FeB-type MnB [Pnma]
functional: PBEsol
density: 6.765 g/cm³
mean distance to the nearest neighbour: 1.969 Å
lattice constant a: 5.360 Å
lattice constant b: 2.962 Å
lattice constant c: 4.067 Å
mean distance from the Mn site to its 7 nearest neighbours: 2.153 Å
experimental value: density 6.2 g/cm³ (288 K), a = 5.58, b = 2.98, c = 4.15 Å (room-temperature XRD, on the paper's own axes)

HZO [C2/m]
functional: PBEsol
density: 6.570 g/cm³
mean distance to the nearest neighbour: 2.058 Å
lattice constant a: 11.31 Å
lattice constant b: 3.991 Å
lattice constant c: 7.983 Å
β of the conventional cell: 110.6 °

HfZrGe₂O₈ [Pm]
functional: PBE
density: 6.301 g/cm³
mean distance to the nearest neighbour: 1.851 Å
lattice constant a: 5.618 Å
lattice constant b: 3.718 Å
lattice constant c: 7.020 Å
β of the conventional cell: 102.6 °

tetragonal strontium disilicide
functional: PBEsol
density: 3.604 g/cm³
mean distance to the nearest neighbour: 2.601 Å
lattice constant a: 4.391 Å
lattice constant c: 13.74 Å
shortest distance from Sr to another atom: 3.162 Å
experimental value: density 3.51 g/cm³ (α-ThSi2 type, high-pressure high-temperature synthesised form, X-ray diffraction), a = 4.438, c = 13.83 Å

W2TeO9 [Cmmm]
functional: PBE
density: 5.822 g/cm³
mean distance to the nearest neighbour: 1.917 Å
lattice constant a: 7.448 Å
lattice constant b: 12.78 Å
lattice constant c: 3.831 Å
mean distance from the Te site to its 6 nearest neighbours: 1.925 Å

HgPbO3 [R32]
functional: r2SCAN
density: 10.33 g/cm³
mean distance to the nearest neighbour: 2.212 Å
lattice constant a: 5.842 Å
lattice constant c: 14.87 Å
mean distance from the Pb site to its 6 nearest neighbours: 2.214 Å

SbTaO₄ [Cmmm]
functional: PBEsol
density: 7.546 g/cm³
mean distance to the nearest neighbour: 2.028 Å
lattice constant a: 7.058 Å
lattice constant b: 7.200 Å
lattice constant c: 3.176 Å
mean distance from the Ta site to its 6 nearest neighbours: 2.009 Å
experimental value: SbTaO4 (stibiotantalite, Pna21): density 7.53 g/cm³

La2ScAlSe6 [P4/mmm]
functional: r2SCAN
density: 5.426 g/cm³
mean distance to the nearest neighbour: 2.672 Å
lattice constant a: 5.039 Å
lattice constant c: 9.925 Å
mean distance from the Se site to its first shell of neighbours: 2.492 Å

MgSc₂O₄ [I4/mmm]
functional: r2SCAN
density: 3.919 g/cm³
mean distance to the nearest neighbour: 1.890 Å
lattice constant a: 3.727 Å
lattice constant c: 10.87 Å
mean distance from the Sc site to its first shell of neighbours: 1.911 Å

Mn7Co [Cmmm]
functional: PBEsol
density: 8.507 g/cm³
mean distance to the nearest neighbour: 2.406 Å
lattice constant a: 5.643 Å
lattice constant b: 7.830 Å
lattice constant c: 3.918 Å
mean distance from the Mn site to its 8 nearest neighbours: 2.415 Å

Bi₂CoAlO₆ [R3]
functional: PBEsol
density: 9.164 g/cm³
mean distance to the nearest neighbour: 1.995 Å
lattice constant a: 5.368 Å
lattice constant c: 13.07 Å
mean distance from the Co site to its 6 nearest neighbours: 1.920 Å

HfTaPtZn [P4mm]
functional: r2SCAN
density: 15.09 g/cm³
mean distance to the nearest neighbour: 2.807 Å
lattice constant a: 3.420 Å